Simulation summary

We ran DFT (PBE) on Ni2AlSb in P4mm and found that its lowest Γ-point phonon frequency excluding acoustic modes (imaginary reported as negative) is 103.8 cm^-1. When CdCl2 in Fm-3m is calculated with GW (G0W0 from PBE), the calculated energy gap is 3.0 eV. When CdCl2 (phase not stated) is measured, the band gap is 6.7 eV (35 K, approximate, onset of interband transition above exciton peak, reflectance). When tetragonal TiHf5N6 in P4/mmm is calculated with HSE06 hybrid DFT, the calculated energy gap is 0.0 eV. When LaSbTe in P4/nmm is calculated with DFT (PBE), the unit cell dimension a is 4.423 angstrom, the c lattice constant is 9.644 angstrom, the crystal density is 6.833 g/cm^3 and the average nearest-neighbor distance is 3.214 angstrom. In the lab, LaSbTe (P4/nmm) shows a = 4.399, c = 9.566 Å (single crystal, 273 K, single-crystal X-ray diffraction). When monoclinic SnSiO4 in Cc (uniaxial [010] strain of +2.4%) is calculated with DFT (PBEsol), the CBM effective mass is 0.56 mₑ. We ran MEAM (force field) on TiN (titanium(III) nitride) (remark: without LO-TO splitting) and found that its maximum zone-center phonon frequency (no LO-TO splitting) is 473 cm^-1. When rhombohedral Cd5S3Te2 in R3m is calculated with r2SCAN meta-GGA, the V/N is 29 Å³ per atom. When tetragonal CdPtSeTe in P4/mmm is calculated with SCAN (remark: doubtful: it includes the strain energy of another functional's geometry), the ΔEf is -0.3 eV per atom. When orthorhombic Ga2PAs in Pmn21 is calculated with rev-vdW-DF2, the calculated lowest direct bandgap is 0.616 eV. In the lab, GaP0.5As0.5 (alloy, F-43m) shows a smallest direct gap of 2.04 eV (polycrystal, 1e+17 carriers per cm³, 300 K, electroreflectance). When tetragonal Ru4Ag2PtNi in P4/mmm is calculated with DFT (PBE) (remark: doubtful: it includes the strain energy of another functional's geometry), the ΔEf is 0.6 eV per atom. When BaAl2ZrO6 in R32 is calculated with DFT (PBE), the V/N is 11 Å³ per atom. When monoclinic NiFeS4 in P2/m (uniaxial [100] strain of +0.5%) is calculated with DFT (PBE), the density of electronic states g(E) within roughly 0.2 eV on either side of the Fermi level is 0.551 states/eV per atom.